crystal & symmetry & system & functional & calculated band gap [eV] & measured \\
\hline
RuTe2 & Pa-3 & at 3 GPa & HSE06 hybrid DFT & 0.68 & RuTe2 (Pa-3) at ambient pressure: band gap 0.39 eV (single crystal, optical absorption) \\
Mg3ZnO4 & P4/mmm & -4.5% [100] uniaxial strain & HSE06 hybrid DFT & 4.46 & - \\
SrGa4O7 & C2/c & ε = +1.6% along [001], all other strain components zero & N12-SX & 4.58 & - \\
HfTe2 & P63mc & - & DFT-LDA & 0.00 & - \\
chalcopyrite MgSiAs2 & I-42d & - & HSE06 hybrid DFT & 1.84 & optical gap 1.83 eV (at an unstated temperature) \\
LiTaNb2O8 & Cm & - & HSE06 hybrid DFT & 3.86 & - \\
BaSrS2O8 & R-3 & on the lattice of BaSrSe2O8 & HSE06 hybrid DFT & 7.34 & - \\
CaTl2I4 & C2/m & ε = -3.6% along [010], all other strain components zero & HSE06 hybrid DFT & 3.01 & - \\